tetragonal BaNd<sub>2</sub>ZnO<sub>5</sub> [I4/mcm]; DFT-HSE06; electronic dielectric constant: 4.16
marcasite-type OsSb<sub>2</sub>; BLYP; lattice constant a: 6.088 angstrom; b: 6.880 angstrom; c lattice constant: 3.367 angstrom [lab value: a = 5.938, b = 6.696, c = 3.204 Å (298 K, diffraction, on the paper's own axes)]
CsCl-type LaMg; DFT-r2SCAN; mean atomic volume: 31.5 A^3/atom [lab value: volume 31.17 Å³/atom (diffraction)]
LaRu4Sb12 [Im-3]; DFT-r2SCAN; ΔE<sub>f</sub>: -0.41 eV per atom